{"formula": "AuGa", "sg": "Pnma", "case": "(001) surface, 16.1 Å film", "xc": "PBE+D4", "remark": "doubtful", "density of states within about 0.2 eV of the Fermi energy [states/eV per atom]": 0.351}
{"formula": "KLi2PS4", "sg": "I-42m", "case": "(100) surface, 16.3 Å film", "xc": "HSE06@PBE", "theoretical smallest direct gap [eV]": 3.482}
{"formula": "Ni2GeSi", "sg": "Pmc21", "case": "(010) surface, 11.3 Å film", "xc": "DFT-PBEsol", "work function φ [eV]": 4.44}
{"formula": "ε-FeSi", "sg": "No. 198", "case": "(0 0 1) surface plane, 11.2 Å slab", "xc": "PET-OMat-S (machine-learned potential)", "surface energy per unit area [J/m²]": 2.22}
{"formula": "hexagonal Ti2Zr", "sg": "No. 187", "case": "(11-20) surface plane, 11.7 Å slab", "xc": "SevenNet-l3i5 (machine-learned potential)", "surface energy per unit area [J/m²]": 1.23}
{"formula": "TaRu2Al", "sg": "P4/mmm", "case": "Mo substituting for Ta, 1 in 8", "xc": "DFT-r2SCAN", "density of states within about 0.4 eV of the Fermi energy [states/eV per atom]": 0.252, "degree of spin polarisation around E_F [%]": 18.03, "net magnetic moment of the simulation cell (spin only) [μB]": 1.886, "maximum site-projected spin moment [μB]": 0.952}
{"formula": "monoclinic Al2GaInCu4O8", "sg": "No. 10", "xc": "DFT-PBE", "density [g cm⁻³]": 5.583, "nearest-neighbor distance averaged over all atoms [Å]": 1.907, "length of lattice vector a [Å]": 5.313, "lattice parameter b [Å]": 3.020, "cell length c [Å]": 11.51, "lattice angle β of the conventional cell [degrees]": 90.28}
{"formula": "rock-salt HfN", "sg": "Fm-3m", "xc": "DFT-PBEsol", "mean atomic volume [Å³/atom]": 11.4, "expt.": "volume = 11.53 Å³/atom (diffraction)"}
{"formula": "tetragonal SnGeO4", "sg": "No. 113", "case": "(1 0 0) surface plane, 9.2 Å slab", "xc": "PBE0@PBE", "theoretical band gap [eV]": 4.06}
{"formula": "orthorhombic SnO", "sg": "No. 31", "case": "nanosheet, 1L", "xc": "PBEsol+D3", "remark": "doubtful: it relaxed to a cell whose proportions differ from the given one's by over 8%", "theoretical band gap [eV]": 2.20, "expt.": "SnO (P4/nmm): optical gap = 4.2 eV (nanostructure, 1 layer, electron energy-loss onset)"}
{"formula": "Cu2PdSn", "sg": "P21/m", "xc": "MACE-MPA-0 (machine-learned potential)", "bulk modulus B_0 [GPa]": 114}
{"formula": "monoclinic Al3As2PO12", "sg": "No. 5", "xc": "DFT-PBE", "ΔH_f [eV per atom]": -2.21}
{"formula": "orthorhombic In3PAsSb", "sg": "No. 44", "case": "(1 0 0) surface plane, 6.5 Å slab", "xc": "DFT-HSE06", "theoretical smallest direct gap [eV]": 1.254}
{"formula": "trigonal BiBe2I", "sg": "No. 156", "xc": "DFT-r2SCAN", "remark": "doubtful: it includes the strain energy of another functional's geometry", "ΔH_f [eV per atom]": 0.18}
{"formula": "LaAu", "sg": "Cmcm", "case": "Zr substituting for La, 1 in 12", "xc": "DFT-r2SCAN", "length of lattice vector a [Å]": 3.943, "lattice parameter b [Å]": 11.47, "cell length c [Å]": 4.773, "avg. dopant–NN distance (7 neighbors) [Å]": 2.999, "ΔV/V (per-atom volumes) [%]": -2.403}
{"formula": "fluorite-type NiSi2", "case": "neutral antisite nickel on the silicon sublattice, supercell size: 24 atoms", "xc": "DFT-PBEsol", "density of states within about 0.4 eV of the Fermi energy [states/eV per atom]": 0.327}
{"formula": "cubic Rh2P", "sg": "No. 225", "case": "neutral antisite phosphorus on the rhodium sublattice, supercell size: 24 atoms", "xc": "DFT-PBE", "average nearest-neighbor outward relaxation at the defect site [Å]": 0.113, "maximum host-atom displacement [Å]": 0.113}
{"formula": "monoclinic Bi5SbTe9", "sg": "No. 8", "case": "nanosheet, 1L", "xc": "PBE0@PBE", "theoretical smallest direct gap [eV]": 2.130}
{"formula": "LuAgV4O12", "sg": "P-1", "case": "neutral O vacancy (site 6 of 6), 36-atom cell", "xc": "PBE+U", "net magnetic moment of the simulation cell (spin only) [μB]": 2, "maximum site-projected spin moment [μB]": 1.869}
{"formula": "triclinic Ga3InP3Sb", "sg": "No. 1", "xc": "DFT-r2SCAN", "length of lattice vector a [Å]": 4.044, "lattice parameter b [Å]": 7.031, "cell length c [Å]": 7.020, "density [g cm⁻³]": 4.750, "nearest-neighbor distance averaged over all atoms [Å]": 2.410, "mean bond length at the Sb site for 4-fold coordination [Å]": 2.609}
{"formula": "cubic TlY3P4", "sg": "No. 221", "case": "neutral phosphorus monovacancy (next to 6 Y), supercell size: 32 atoms", "xc": "DFT (LDA)", "density of states within about 0.4 eV of the Fermi energy [states/eV per atom]": 0.341}
{"formula": "1T-PtSe2", "case": "nanosheet, 2-layer-thick film", "xc": "DFT-PBE", "theoretical band gap [eV]": 0.28, "expt.": "PtSe2 (1T trilayer, P-3m1): band gap = 0.0 eV (few layers, film, 3 layers, 20 K, scanning tunneling spectroscopy)"}
{"formula": "W4S3O5", "case": "neutral oxygen monovacancy (site 4 of 4) in a sheet, supercell size: 36 atoms", "xc": "PBEsol0", "theoretical largest eigenvalue gap in the neighborhood of the Fermi level [eV]": 2.158, "theoretical E_gap (HOMO-LUMO) [eV]": 2.158}
{"formula": "orthorhombic MnAsO4", "sg": "No. 63", "xc": "DFT (LDA)", "remark": "doubtful: it includes the strain energy of another functional's geometry", "ΔH_f [eV per atom]": -1.51}
{"formula": "rhombohedral Zn3Hg2S5", "sg": "No. 160", "xc": "DFT-PBEsol", "ΔH_f [eV per atom]": -0.54}
{"formula": "spinel Ga2CdO4", "sg": "No. 227", "xc": "DFT-r2SCAN", "isotropic shear modulus μ (Hill approximation) [GPa]": 58.63, "Hill Young's modulus E_H [GPa]": 158.8, "elastic modulus C11 [GPa]": 222.9, "elastic modulus C12 [GPa]": 161.6, "elastic modulus C44 [GPa]": 90.31}
{"formula": "BiSnSbTe4", "case": "nanosheet", "xc": "DFT-PBE", "E_vac − E_CBM [eV]": 4.34}
{"formula": "HfZrBr8", "sg": "P2", "xc": "r2SCAN+D3(BJ)", "remark": "doubtful", "hole effective mass (harmonic mean over directions) [m₀]": 1.386}
{"formula": "orthorhombic NbPSe", "sg": "No. 71", "xc": "DFT-PBE", "remark": "doubtful: it includes the strain energy of another functional's geometry", "ΔH_f [eV per atom]": -0.72}
{"formula": "PtCo", "case": "slab model of the (110) surface, thickness: approx. 11 Å", "xc": "WC", "remark": "doubtful", "degree of spin polarisation around E_F [%]": -71.64}
{"formula": "beta-SiC", "case": "(1 1 0) surface plane, H-capped slab of thickness 10.8 Å", "xc": "HSE06@PBE", "theoretical band gap [eV]": 2.76, "expt.": "bulk SiC (3C, zincblende, F-43m): band gap = 2.4 eV (298 K)"}
{"formula": "tetragonal Cu2Sb", "sg": "No. 129", "case": "substitutional lead on the antimony site, doped with 25% lead", "xc": "DFT-PBEsol", "density of states within about 0.4 eV of the Fermi energy [states/eV per atom]": 0.301}